DFT results

At the r2SCAN+rVV10 level, hexagonal CaTe (space group P6_3/mmc, no. 194) shows an atomic volume of 32.3 Å³ per atom. Measurements on CaTe (Fm-3m) find a volume of 31.93 Å³/atom (diffraction). According to r²SCAN, rhombohedral CuAu4Al2 (space group R-3m, no. 166) has an interband part of Im ε(ω) at a photon energy of 3 eV of 10 and an interband part of Im ε(ω) at a photon energy of 5 eV of 4.0. According to r2SCAN+U, monoclinic Ag2Ni(BO3)2 (space group C2/m, no. 12) has an n-type DOS effective mass of 4.4 m_e, a Nc at room temperature of 2.3e+20 per cm³, a CB1–CB2 separation within the CBM spin channel of 0.06 eV, a hole effective mass of 1.9 m_e, a mh* (DOS) of 2.5 m_e and a valence band effective density of states Nv at room temperature of 9.8e+19 per cm³. According to r²SCAN, hexagonal BaRhCu (space group P-6m2, no. 187) has a Ba 5d PDOS at EF (states/eV/Ba atom) of 0.083, a Rh 4d PDOS at EF (states/eV/Rh atom) of 0.43 and a Cu 3d PDOS at EF (states/eV/Cu atom) of 0.14. At the r²SCAN level, cubic HfCu2Zn (space group Fm-3m, no. 225) shows a plasma frequency of 4.95 eV, a √⟨v_F²⟩ of 6.55 ×10⁵ m/s and a product of resistivity and mean free path of 13.6 ×10⁻¹⁶ Ω m². At the r²SCAN level, BaMgZnGa (space group R3m) shows a Ba 5d PDOS at EF (states/eV/Ba atom) of 1.08, a Zn 3d PDOS at EF (states/eV/Zn atom) of 0.008, a Ga 4s PDOS at EF (states/eV/Ga atom) of 0.027 and a Ga 4p PDOS at EF (states/eV/Ga atom) of 0.83. At the r2SCAN + SOC level, rhombohedral CsCuF6 (space group R-3m, no. 166) shows a spin-splitting energy ΔE (VB) of 0.00 meV, a valence-band spin-splitting coefficient α of 0.00 eV Å, a spin splitting ΔCB of 0.00 meV and a conduction band spin splitting parameter αc of 0.00 eV Å. At the r²SCAN level, orthorhombic TiPS (space group Immm, no. 71) shows an atomic volume of 15.4 Å³ per atom.